First-principles data

tetragonal TiMoAl₆ (space group P4/mmm), neutral aluminum antisite on the molybdenum site, 32-atom host supercell, chemical potentials taken from the elemental phases by DFT-LDA (remark: doubtful: it includes the strain energy of another functional's geometry) -> formation energy 1.66 eV
rock-salt TaC, silver atom occupying a tantalum lattice site, on 1 of 27 sublattice sites by HSE06 hybrid DFT -> density of states within about 0.4 eV of the Fermi level 0.230 states/eV per atom
WCr2, (10-10) film, about 8 Å thick, with Fe for the outermost Cr by GGA-PBEsol -> density of states within about 0.2 eV of the Fermi level 1.390 states/eV per atom, spin polarisation near the Fermi level 4.93 %, largest spin moment on one atom 2.278 μB
enargite-type Cu₃PSe₄, molybdenum atom occupying a phosphorus lattice site, on 1 of 4 sublattice sites by HSE06 hybrid DFT -> calculated widest gap near the Fermi level 0.659 eV, calculated gap between filled and empty levels 0.659 eV, net spin moment of the cell 1 μB, largest spin moment on one atom 0.810 μB [observed: undoped Cu3PSe4 (Pmn21): band gap 1.35 eV (optical band gap)]
SiS₂, gallium atom occupying a silicon lattice site in a sheet, dopant: Ga, 6.25% by HSE06 hybrid DFT (remark: doubtful: the run may have ended in a false, metastable or unconverged electronic or spin state) -> calculated widest gap near the Fermi level 1.781 eV, largest spin moment on one atom 0.074 μB
hexagonal YZrCu₂Ga₂ (space group P6̄m2) by PET-OMat-S (machine-learned potential) -> lowest optical phonon at the zone centre (negative if imaginary) 76.09 cm⁻¹
cubic HfCoNiIn (space group F4̄3m) by HSE12s -> calculated band gap 0.00 eV
AlSiS3 (space group P-31m) by SevenNet-l3i5 (machine-learned potential) -> bulk modulus 61 GPa
Ag2PO4 (space group I4/mmm), neutral H interstitial, 28-atom cell by r2SCAN meta-GGA -> density of states within about 0.4 eV of the Fermi level 0.337 states/eV per atom
Ru2CoCuAl4 (space group P4mm), (110) surface, 4.2 Å film by GGA-PBEsol -> surface energy 2.25 J/m2
monoclinic BaCuSn (space group C2/m), (010) surface, 4.4 Å slab by r2SCAN+SOC -> surface energy 0.82 J/m2
orthorhombic CsRbAuP (space group Ama2), neutral interstitial helium atom, 32-atom host supercell, chemical potentials taken from the elemental phases by AM05 (remark: doubtful: it includes the strain energy of another functional's geometry) -> formation energy 0.59 eV
Hf4Mn (space group I4/m), neutral Hf vacancy, 25-atom cell by MS0 -> density of states within about 0.4 eV of the Fermi level 0.881 states/eV per atom
orthorhombic Hf₂GeSiO₈ (space group Cmm2) by HSE06 hybrid DFT -> calculated widest gap near the Fermi level 4.662 eV, calculated gap between filled and empty levels 4.662 eV
tetragonal V₃Ru₄Ni (space group I4/mmm) by GGA-PBEsol -> formation energy -0.19 eV/atom
trigonal NbW₃S₇Te (space group P3m1), phosphorus atom occupying a sulfur lattice site (site 4 of 7), on 1 of 21 sublattice sites by r2SCAN+D3(BJ) -> density of states within about 0.4 eV of the Fermi level 0.332 states/eV per atom
tetragonal CaCoCuGe₂ (space group I4̄m2), neutral germanium antisite on the cobalt site, 25-atom host supercell, chemical potentials taken from the elemental phases by r2SCAN meta-GGA (remark: doubtful: it includes the strain energy of another functional's geometry) -> formation energy 0.64 eV
tetragonal LaPtPdAl₂ (space group P4/nmm), neutral aluminum vacancy (5-fold site), calculated in a cell of 30 atoms by r2SCAN meta-GGA -> density of states within about 0.4 eV of the Fermi level 0.596 states/eV per atom
hexagonal La₃VAlS₇ (space group P6₃), neutral aluminum antisite on the lanthanum site, calculated in a cell of 24 atoms by r2SCAN meta-GGA (remark: not the ground state) -> net spin moment of the cell 6 μB, largest spin moment on one atom 2.429 μB
monoclinic Zr₂TaSe₅Te (space group Cm), isolated sheet, 2L by HSE06+D3(BJ) -> density of states within about 0.2 eV of the Fermi level 0.277 states/eV per atom
tetragonal Ru₈GeSi₇ (space group P4/mmm), neutral ruthenium vacancy (next to 8 Si), calculated in a cell of 32 atoms by r2SCAN meta-GGA -> mean outward shift of the defect site's first shell of neighbours -0.071 Å, largest shift of a host atom 0.074 Å
MnI4 (space group P-1), Fe substituting for Mn, 1 in 6 by HSE06 hybrid DFT -> net spin moment of the cell 17 μB, largest spin moment on one atom 4.045 μB
Cu₂CrSe₄, isolated sheet by SCAN+rVV10 -> electron affinity 4.84 eV
Mo3Ir (space group Pm-3n), La substituting for Mo, 1 in 24 by GGA-PBEsol -> density of states within about 0.4 eV of the Fermi level 1.107 states/eV per atom
tetragonal LaAgCuGe₂ (space group I4̄m2), (100) surface, 8.5 Å slab by vdW-DF3-opt2 -> work function 3.86 eV
TaMoSe4 (space group Cm) by r2SCAN+D3(BJ) -> density of states within about 0.4 eV of the Fermi level 0.266 states/eV per atom
tetragonal K₂LiScCl₆ (space group I4/m), (100) surface, 10.3 Å slab by HSE06 hybrid DFT -> calculated band gap 4.93 eV
orthorhombic Sr₃SeTe₂ (space group Immm), (010) surface, 13.0 Å slab by AM05 (remark: doubtful: it includes the strain energy of another functional's geometry) -> surface energy 0.32 J/m2
tetragonal KAuC₂ (space group P4/mmm), (110) surface, 6.0 Å slab by r2SCAN meta-GGA -> calculated band gap 2.50 eV
tetragonal Ca₅ZnIn₄ (space group P4/mmm) by r2SCAN meta-GGA -> lattice constant a 3.823 Å, lattice constant c 18.84 Å, density 4.373 g/cm³, mean distance to the nearest neighbour 3.285 Å, shortest distance between two atoms 3.228 Å
triclinic Sn₄Ge₄Se₇S₅ (space group P1) by rev-vdW-DF2 -> hole mass (harmonic mean over directions) 0.615 m_e
monoclinic SrY₂Ni₄Ga₂ (space group C2/m), (001) surface, 7.8 Å slab by PET-OMat-S (machine-learned potential) -> surface energy 1.27 J/m2